formula; space group; system; theory; remark; result; measured
molybdite (MoO3); -; Zr_Mo defect, 12.5% Zr; HSE06 hybrid DFT; doubtful; computed widest gap near the Fermi level 1.474 eV; undoped MoO3 (orthorhombic alpha-MoO3, Pnma): band gap = 3.2 eV
AlLiSe2; Pna21, orthorhombic; Vac_Se^0 defect (site 1 of 2), 32-atom cell, from the pure elements; r2SCAN meta-GGA; -; defect formation energy 3.7 eV; -
Ge2LaO8Ta; I-4, tetragonal; In_Ge defect (site 1 of 2), 1 in 4; r2SCAN+rVV10; -; "net spin moment of the cell 1 μB; largest spin moment on one atom 0.576 μB"; -
Be3CuS4; P-43m, cubic; -; HSE06 hybrid DFT; doubtful: it includes the strain energy of another functional's geometry; energy of formation -0.8 eV/atom; -